First-principles data

formula  space group  system  functional  remark  result  lab value
As6Ca5Ga2  Pbam, No. 55  at 1 GPa  MACE-MPA-0 (machine-learned potential)  -  mean atomic volume 24.0 Å3/atom  As6Ca5Ga2 (Pbam) at ambient pressure: volume = 23.90 Å³/atom (diffraction)
Au3Cu4InSn4  P4mm, No. 99  -0.8% biaxial strain in the (001) plane  PBE  -  unit-cell parameter a 4.252 angstrom; c-axis lattice parameter 12.84 angstrom; ρ 10.26 g cm⁻³; mean distance to the closest neighbouring atom 2.734 angstrom; shortest center-to-vertex distance in the Au coordination polyhedron 2.697 angstrom; distance from Au to its farthest first-shell neighbor 3.367 angstrom  -
W2Re2S7Se  P3m1  -  PBE+rVV10L  -  N(E) within ~0.4 eV of EF 0.388 states/eV per atom  -
BaIr6NbSi4  P6/mmm, No. 191  -  PBEsol  -  heat of formation -0.42 eV/atom  -
CuAsSe2  P-4m2  -  AM05  doubtful: it relaxed to a cell whose proportions differ from the given one's by over 8%  mean atomic volume 24.5 Å3/atom  -
Nb2O6PbSr  P4/mmm, No. 123  -2.4% biaxial strain in the (001) plane  r2SCAN  doubtful  elastic strain energy 20.25 meV atom⁻¹  -
Mo3TaTi2  Cmmm, No. 65  +2% biaxial strain in the (001) plane, other dimensions held  vdW-DF-C09  -  N(E) within ~0.2 eV of EF 1.085 states/eV per atom  -
Cu2NiSn  Pm, No. 6  -0.5% uniaxial strain along [100]  PBEsol  -  distance from Cu to its farthest first-shell neighbor 2.835 angstrom; mean lateral strain ε_lat 0.175 %  -
Mo2P4TaW  Pmm2, No. 25  -  PET-OMAD-S (machine-learned potential)  -  heat of formation -0.75 eV/atom  -
Ga4NPSb2  R3m, No. 160  -  PBEsol  -  N(E) within ~0.2 eV of EF 0.176 states/eV per atom  -
Ge5Pb3Sn2  I-4m2, No. 119  -  PBEsol  -  heat of formation 0.19 eV/atom  -
NiAs-type PtSb  P6_3/mmc, No. 194  +1% biaxial strain in the (0001) plane  r2SCAN  -  lattice strain Δd/d0 of the (0001) planes -0.843 %  -
O4Pd2Si  Fd-3m, No. 227  -  PBEsol  -  unit-cell parameter a 8.473 angstrom; ρ 6.659 g cm⁻³; mean distance to the closest neighbouring atom 1.821 angstrom  -
Mo4S3Se5  Cm, No. 8  +0.5% uniaxial strain along [010]  HSE06@PBE  -  calculated minimum direct band gap 1.878 eV  -
S3W  Pm-3m, No. 221  -  PBE+D3(BJ)  doubtful  structural energy difference relative to the P4/nmm form 47.08 meV atom⁻¹  -
CrP  P6_3/mmc, No. 194  on the lattice of CrAs  r2SCAN  -  net spin moment 1.51 μ_B/atom  -
Al4PAs3  Amm2  +5.4% shear strain between [001] and [010]  GFN1-xTB (tight binding)  -  lowest zone-center optical phonon frequency (negative if imaginary) 45.47 cm^-1  -
BiSbSe2  P3m1, No. 156  -  PBE+D3(BJ)  -  ρ 7.254 g cm⁻³; mean distance to the closest neighbouring atom 2.893 angstrom; unit-cell parameter a 4.155 angstrom; c-axis lattice parameter 22.45 angstrom; mean distance between the Se site and its first-shell neighbors 3.027 angstrom  -
GePb4Sn3  P-43m, No. 215  -  WC  -  calculated energy gap 0.00 eV  -
GeHfIn2O7  Cm, No. 8  +3% biaxial strain in the (001) plane  PBE  -  calculated minimum direct band gap 2.414 eV  -
Co2SiO4  Fd-3m  -  PBE  -  unit-cell parameter a 8.157 angstrom; ρ 5.138 g cm⁻³; mean distance to the closest neighbouring atom 1.788 angstrom; shortest center-to-vertex distance in the Si coordination polyhedron 1.663 angstrom; distance from Si to its farthest first-shell neighbor 1.663 angstrom  a = 8.139 Å (γ (spinel), 296 K, X-ray diffraction), density = 5.174 g/cm³ (spinel, from X-ray cell)
hexagonal Ni2Si  -  -  PBE  -  N(E) within ~0.2 eV of EF 0.578 states/eV per atom  -
WMoS2Se2  P-6m2  -  PBE+D3(BJ)  doubtful  average ε∞ 13.32  -
AlNi3  Pmmn, No. 59  -  PBEsol  -  ρ 7.702 g cm⁻³; mean distance to the closest neighbouring atom 2.458 angstrom; unit-cell parameter a 4.041 angstrom; cell parameter along the b axis 5.069 angstrom; c-axis lattice parameter 4.275 angstrom; average distance from the Ni site to its 12 nearest neighbors 2.492 angstrom  AlNi3 (Pm-3m): density = 7.5 g/cm³